{"compound": "Ti3FeAl4", "space_group": "P4/mmm", "method": "DFT-HSE06", "mean density of states in a window of roughly ±0.2 eV centred on E_F [states/eV per atom]": 0.456}
{"compound": "γ-germanium selenide", "space_group": "No. 186", "method": "r2SCAN+rVV10", "mean atomic volume [Å³/atom]": 23.7, "expt.": "GeSe (Pnma): volume 22.57 Å³/atom (diffraction)"}
{"compound": "SnSi2Ge", "space_group": "No. 8", "method": "DFT-HSE06", "calculated E_gap [eV]": 0.44}
{"compound": "TlScF6", "space_group": "R-3", "system": "at 15 GPa", "method": "DFT-HSE06", "calculated E_gap [eV]": 6.26}
{"compound": "Cd2LaS3", "space_group": "No. 164", "method": "r2SCAN+SOC", "mean atomic volume [Å³/atom]": 22.4}
{"compound": "RuAgBi2O6", "space_group": "No. 146", "method": "SevenNet-l3i5 (machine-learned potential)", "compression modulus [GPa]": 64}
{"compound": "Ag3TaSSe3", "space_group": "No. 160", "method": "DFT-PBEsol", "compression modulus [GPa]": 26}
{"compound": "CaTiTeO6", "space_group": "No. 149", "method": "DFT-PBEsol", "orientationally averaged effective hole mass (harmonic average) [m₀]": 5.505, "arithmetic mean of the Voigt and Reuss shear moduli [GPa]": 50.03, "Hill Young's modulus E_H [GPa]": 129.7, "C11 [GPa]": 238.5, "C12 [GPa]": 118.2}